Sc24In7SbS48 (space group R3, No. 146) by r2SCANh → calculated electronic band gap 1.85 eV
Ba2Lu2O5 (space group Ima2, No. 46) by hybrid DFT (HSE06) → calculated electronic band gap 3.79 eV
Sr2Sc2O5 (space group Ima2) by DD-r2SCANH with spin-orbit coupling → calculated electronic band gap 5.86 eV
BaTa2O6 (space group Pbam) by hybrid DFT (HSE06) → calculated electronic band gap 4.47 eV; vs experiment: BaTa2O6 (orthorhombic): band gap = 4.1 eV
NdCo9Si2 (space group I4_1/amd, No. 141) by DFT (r2SCAN) (remark: 4f levels left out) → calculated electronic band gap 0.00 eV
Sc2Ti3Si4 (space group P2_1/c, No. 14) by r2SCAN+rVV10 → calculated electronic band gap 0.00 eV
TiSiO4 (titanium orthosilicate) (space group F-43m, No. 216) by DD-r2SCANH → calculated electronic band gap 8.68 eV
Ag3BeTe4 (space group I-42m) by DFT (r2SCAN) → calculated electronic band gap 0.00 eV
US2O9 (space group P-1, No. 2) by r2SCAN+rVV10 → calculated electronic band gap 2.77 eV
BiAsTe3 (space group Pnma) by hybrid DFT (HSE06) → calculated electronic band gap 1.06 eV
BaCuSeF (space group P4/nmm, No. 129) by TASK → calculated electronic band gap 2.31 eV; vs experiment: band gap = 3.0 eV (298 K, bulk sample, undoped)
La3AlC3 (space group Pmma, No. 51) by DFT (r2SCAN) → calculated electronic band gap 0.00 eV
chalcopyrite lithium aluminum telluride by DD-r2SCANH with spin-orbit coupling → calculated electronic band gap 3.35 eV
CuC2O2N4H (space group P2_12_12_1, No. 19) by hybrid DFT (HSE06) → calculated electronic band gap 1.92 eV
Li2MnSiO4 (lithium manganese silicate) (space group Pmn2_1, No. 31) by hybrid DFT (HSE06) → calculated electronic band gap 4.88 eV
Ca7Sc16VSe32 (space group C2/m) by HSEsol → calculated electronic band gap 1.40 eV
La5Ir2O12 (space group C2/m, No. 12) by hybrid DFT (HSE06) → calculated electronic band gap 0.80 eV
Pb4TiO6 (space group Cc, No. 9) by hybrid DFT (HSE06) → calculated electronic band gap 3.29 eV
OF2 (oxygen difluoride) (space group Pnma, No. 62) by r2SCAN+rVV10 → calculated electronic band gap 3.38 eV
Be2PH (space group R-3m, No. 166) by hybrid DFT (HSE06) → calculated electronic band gap 2.37 eV
PbHfO3 (lead hafnate) (space group Pbam, No. 55) by hybrid DFT (HSE06) → calculated electronic band gap 3.91 eV; vs experiment: band gap = 3.4 eV (perovskite, optical measurement)
Hg2GeSe4 (space group I-4, No. 82) by r2SCAN+rVV10 → calculated electronic band gap 0.77 eV; vs experiment: band gap = 1.17 eV (low-temperature tetragonal)
Zn(N3)2 (zinc azide) (space group C2, No. 5) by hybrid DFT (HSE06) → calculated electronic band gap 5.25 eV
CeTh2O6 (space group Immm, No. 71) by hybrid DFT (HSE06) → calculated electronic band gap 3.49 eV